DFT results

## (1 1 0)-oriented tetragonal AlAuTa2 surface in P4mm, #99, 8.0 Å film
DFT (PBEsol) results
surface energy: 2.09 J/m²

## Mo3Ti, thin film exposing the (010) face, about 9 Å thick ({110} on the underlying cubic axes), with Al for the outermost Ti
HSE12s+SOC results
computed band gap: 0.00 eV

## monoclinic AsGa2In5P6 in Cm, #8, Cd_In defect (site 1 of 5), 10% Cd
hybrid DFT (HSE06) results
computed widest gap near the Fermi level: 1.370 eV
computed gap between filled and empty levels: 0.000 eV

## CuNi5Te8 in I-4m2, neutral Ni vacancy (4-fold site), 28-atom cell
rMS-RPBEl results
density of states within about 0.4 eV of the Fermi level: 0.595 states/eV per atom

## trigonal Al2GaN6Sc3 in P3m1, #156, C_N defect (site 6 of 6), 1 in 18
PBE0 results
computed gap between filled and empty levels: 2.890 eV
net spin moment of the cell: 1 μB
largest spin moment on one atom: 0.519 μB

## (1 0 0)-oriented tetragonal HfPt7 surface in I4/mmm, #139, 3.9 Å film
r2SCAN+SOC results
work function: 5.29 eV

## monoclinic Cd4SeTe3 in Pc, #7
DFT (PBEsol) results
computed widest gap near the Fermi level: 0.419 eV
computed gap between filled and empty levels: 0.419 eV

## tetragonal Au6Cu in P4/mmm, #123, V_Au[0] defect (12-fold site), 28-atom cell
vdW-DF3-opt1 results
density of states within about 0.4 eV of the Fermi level: 0.267 states/eV per atom

## (1 1 0)-oriented tetragonal Au4NiZn3 surface in P4/mmm, #123, 11.1 Å film
DFT (r2SCAN) results
surface energy: 0.98 J/m²

## portlandite CaH2O2, V_O[0] defect, 45-atom cell, from the pure elements
hybrid DFT (HSE06) results
remark: doubtful: it includes the strain energy of another functional's geometry
formation energy: 4.10 eV

## MgO3Si post-perovskite in Cmcm, #63, Sn_Si defect, 1 in 12
DFT (LDA) results
computed widest gap near the Fermi level: 4.437 eV
computed gap between filled and empty levels: 4.437 eV
experiment: undoped MgO3Si (enstatite, Pbca): band gap = 8.8 eV (300 K, normal-incidence specular reflectance)

## (1 1 0)-oriented tetragonal Al2MnTi surface in P4/mmm, #123, 7.8 Å film
DFT (r2SCAN) results
work function: 4.36 eV

## monoclinic BiS2Sb3Se4 in Pm, #6
HSE06+D3(BJ) results
computed band gap: 0.87 eV

## GdCu2In in Fm-3m
hybrid DFT (HSE06) results
density of states within about 0.2 eV of the Fermi level: 0.258 states/eV per atom
spin polarisation near the Fermi level: -14.32 %
largest spin moment on one atom: 7.084 μB

## (1 0 0)-oriented tetragonal HfNb2Si2Zr surface in I4mm, #107, 7.6 Å film
hybrid DFT (HSE06) results
computed band gap: 0.00 eV

## monoclinic Cu2S3Si, Cr_Cu defect (site 1 of 2), 25% Cr
PBEsol+SOC results
computed widest gap near the Fermi level: 0.212 eV
computed gap between filled and empty levels: 0.212 eV
experiment: undoped Cu2S3Si (Cc): band gap = 2.56 eV (powder)

## (1 1 0)-oriented tetragonal In4ScY3 surface in P4/mmm, #123, 10.3 Å film
hybrid DFT (HSE06) results
density of states within about 0.2 eV of the Fermi level: 0.597 states/eV per atom

## EuGe2-type BaSi2, H_i[0] defect, 27-atom cell, Ba-rich
hybrid DFT (HSE06) results
remark: doubtful: it includes the strain energy of another functional's geometry
formation energy: -0.03 eV

## BaCu3S3 in Pm-3n
DFT (PBEsol) results
density of states within about 0.4 eV of the Fermi level: 0.312 states/eV per atom

## BaMg5Pt2 in Immm, (010) surface, 4.1 Å film
DFT (LDA) results
remark: doubtful: it includes the strain energy of another functional's geometry
surface energy: 0.86 J/m²

## (10-11)-oriented rhombohedral Ni7Ti6 surface in R-3m, #166, 12.1 Å film
hybrid DFT (HSE06) results
computed band gap: 0.00 eV

## (0 0 1)-oriented orthorhombic antiperovskite Ba3GeO surface, 7.4 Å film
r2SCAN+D3(BJ) results
electron affinity: 1.54 eV

## rhombohedral Ge2IrNiSi2 in R-3m, #166, Al_Ge defect, 1 in 8
DFT (PBEsol) results
density of states within about 0.4 eV of the Fermi level: 0.303 states/eV per atom

## V2NiCu in P4/mmm, neutral Cu-on-Ni antisite, 36-atom cell, from the pure elements
hybrid DFT (HSE06) results
remark: doubtful: it includes the strain energy of another functional's geometry
formation energy: 0.59 eV

## trigonal OZn in P3m1, #156, V_Zn[0] defect (site 1 of 6), 36-atom cell
rev-vdW-DF2 results
remark: doubtful: the moment doesn't fit the electron count, so bands are partly filled on this k-mesh
net spin moment of the cell: 1.158 μB
largest spin moment on one atom: 0.248 μB

## (0 1 0)-oriented antipolar orthorhombic O2Zr surface, 15.1 Å film
hybrid DFT (HSE06) results
computed band gap: 5.10 eV
experiment: bulk O2Zr (phase not stated): band gap = 5.8 eV (indirect)

## (10-11)-oriented rhombohedral Mo6Ni7 surface in R-3m, #166, 4.0 Å film
EAM (force field) results
surface energy: 2.26 J/m²

## (0 1 0)-oriented monoclinic GaGeMg2 surface in P21/m, #11, 6.0 Å film
DFT (PBEsol) results
surface energy: 0.83 J/m²

## tetragonal HfS2 in I41/amd, #141, As_S defect, 1 in 16
DFT (r2SCAN) results
remark: doubtful
net spin moment of the cell: 0.444 μB
largest spin moment on one atom: 0.145 μB

## tetragonal Co8Ga in I4/mmm, #139
PET-OMat-S (machine-learned potential) results
elastic constant C44: 120.8 GPa
Poisson's ratio (Hill average): 0.285
longitudinal speed of sound in a polycrystal: 5.606 km/s
transverse speed of sound in a polycrystal: 3.072 km/s
elastic Debye temperature: 456.2 K

## Pd3Au3Ag in P63/m
DFT (r2SCAN) results
remark: doubtful: the average over energy may be far from the value at the Fermi level itself, and can even change the other way
density of states within about 0.4 eV of the Fermi level: 0.637 states/eV per atom

## orthorhombic BiFS in Pnma, #62, Sb_Bi defect, 1 in 8
HSE06+D3(BJ) results
computed widest gap near the Fermi level: 2.533 eV
computed gap between filled and empty levels: 2.533 eV